With rVV10, we obtain for C24H15F6O8NS8 (space group P-1) an electron effective mass of 3.61 mₑ. With DFT-PBEsol, we obtain for Fe3Ge (space group Fm-3m) (-1% biaxial strain in the (110) plane) a density of 9.032 g/cm3, a ⟨d_NN⟩ of 2.415 angstrom, a smallest first-neighbour distance of germanium of 2.415 angstrom, a maximum distance from Ge to its first-shell neighbors of 2.444 angstrom and an out-of-plane strain ε_⊥ for the (110) orientation of 0.763 %. Calculations on Hf2PtGe (space group P21/m) with DFT-HSE06 yield a formation energy per atom of -0.99 eV/atom. With MACE-MPA-0 (machine-learned potential), we obtain for CoNi2Pd (space group P4/mmm) (-1% biaxial strain in the (001) plane) a volume of 12.1 Å^3/atom. Calculations on PtZn7Cd (space group Fmm2) with DFT-r2SCAN yield a volume of 14.8 Å^3/atom. Calculations on CuSbSe (space group Pmn21) with DFT (LDA) yield a D(E) averaged from about 0.2 eV below to about 0.2 eV above E_F of 0.342 states/eV per atom. In experiments on Cs3AuGe4 (Pmmn), the volume is 35.69 Å³/atom (diffraction). With MACE-MPA-0 (machine-learned potential), we obtain for Cs3AuGe4 (space group Pmmn) a volume of 37.9 Å^3/atom. Experimentally, unstrained Fe3Al (Fm-3m) has a saturation moment per atom of 1.3 μB. With DFT-HSE06, we obtain for Fe3Al (space group Fm-3m) (-0.75% uniaxial strain along [110]) a net spin moment of 1.99 μ_B/atom. Measurements on Cu2ZnSnS4 (I-4) find a volume of 20.02 Å³/atom (293 K, diffraction). Calculations on wurtzstannite copper zinc tin sulphide with DFT-r2SCAN yield a volume of 19.8 Å^3/atom. With DFT-PBEsol, we obtain for MnFe3Ni12 (space group P4/mmm) (+1% uniaxial strain along [110], other dimensions held) a ⟨d_NN⟩ of 2.464 angstrom, a smallest first-neighbour distance of nickel of 2.454 angstrom and a maximum distance from Ni to its first-shell neighbors of 2.503 angstrom. Calculations on Cu4CoSi2S7 (space group C2) with PBE0-1/3 (remark: not the ground state) yield a theoretical band gap E_g of 3.52 eV. Calculations on RaSrSTe (space group R3m) with DFT-PBEsol yield a Debye temperature (elastic) of 199.2 K.